Calculated properties

orthorhombic CaCl2 [Pnnm] by r2SCAN+D3(BJ)-ATM => calculated minimum direct band gap 6.084 eV [lab value: band gap 10.5 eV (single crystal, XPS and quantum yield)]
ZrGeO4 [P-4m2] by PBE (remark: doubtful: it includes the strain energy of another functional's geometry) => formation energy per atom -2.26 eV atom⁻¹
ScGaN2 (scandium gallium nitride) [No. 12] by LDA => calculated minimum direct band gap 1.389 eV
δ′-Ti2N [I41/amd], -0.75% biaxial strain in the (001) plane by PBE => volume 12.6 Å^3/atom [lab value: unstrained Ti2N (I41/amd): volume 12.58 Å³/atom (diffraction)]
Sr2BiNbO6 [Pmm2] by rVV10 => volume 17.1 Å^3/atom
In2Ga5N7 (indium gallium nitride) [No. 119] by SevenNet-0+D3(BJ) (machine-learned potential) => volume 12.6 Å^3/atom
Mo-Cu compound Mo2Cu [No. 225] by PBEsol => DOS within ~0.2 eV of EF 0.909 states/eV per atom, mean Fermi velocity ⟨vF⟩ 4.537 10⁵ m/s
Zr2HfSnTe8 (zirconium hafnium tin telluride), two-dimensional crystal, +1.6% biaxial strain in its plane by PBEsol => workfunction 5.24 eV
InGa2N3 [I-4m2], -2% uniaxial strain along [001] by GW (G₀W₀@PBE) => calculated minimum direct band gap 1.500 eV
K2Mg2SbBi [P4mm] by r2SCAN+SOC => calculated band-gap energy 0.91 eV
Nb-Pt-Al compound NbPt2Al3 [No. 26], on the lattice of NbPt2Si3 by LDA => DOS within ~0.4 eV of EF 0.568 states/eV per atom
Rb2NaAlF6 (rubidium sodium aluminum fluoride) [No. 225], on the lattice of K2NaAlF6 by r2SCAN => electron effective mass 0.48 m_e
Sn2Si3 (tin silicide) [No. 160] by PBE => crystal density 4.089 g/cc, average nearest-neighbor distance 2.507 Å, lattice parameter a 4.176 Å, c-axis lattice parameter 51.91 Å, mean bond length between the Sn site and its 4 nearest neighbours 2.682 Å
D019 Fe3Sn [No. 194], spins alternating (0001) planes by PBE => total magnetic moment per atom 0.00 μ_B/atom [lab value: Fe3Sn (P63/mmc): net moment 1.7 μB/atom (at 2 K, by SQUID magnetometry, on a single crystal)]
RbMnW2O8 (rubidium manganese tungsten oxide) [No. 15] by PBE+U => total magnetic moment per atom 0.33 μ_B/atom
FeBF5 [P4/n] by PBE+U => maximum site-projected spin moment 3.790 Bohr magnetons
MgCuO2 (magnesium copper oxide) [No. 99] by SCAN => calculated band-gap energy 0.00 eV
MnNbO4 [Cmmm], at 4 GPa by AM05 => total magnetic moment per atom 0.64 μ_B/atom
ZrSi3C2Ge2 [No. 156] by PBE => volume 15.1 Å^3/atom
Zn6MnO8 (zinc manganese oxide) [No. 225] by LDA => lowest zone-centre optic mode frequency (negative when imaginary) 75.55 cm-1
Rh-Ag-Cd compound RhAgCd2 [No. 225], on the lattice of AuAgCd2 by PET-OMat-S (machine-learned potential) (remark: without LO-TO splitting) => ω_max(Γ) 122 cm-1
InAlSb2 (indium aluminum antimonide) [No. 156] by PET-OMat-S (machine-learned potential) => lowest zone-centre optic mode frequency (negative when imaginary) 37.03 cm-1
SrMnSO2 [No. 123] by PET-OMat-S (machine-learned potential) (remark: not the ground state) => volume 15.5 Å^3/atom
ScBSF4 [No. 216] by PBEsol => volume 11.3 Å^3/atom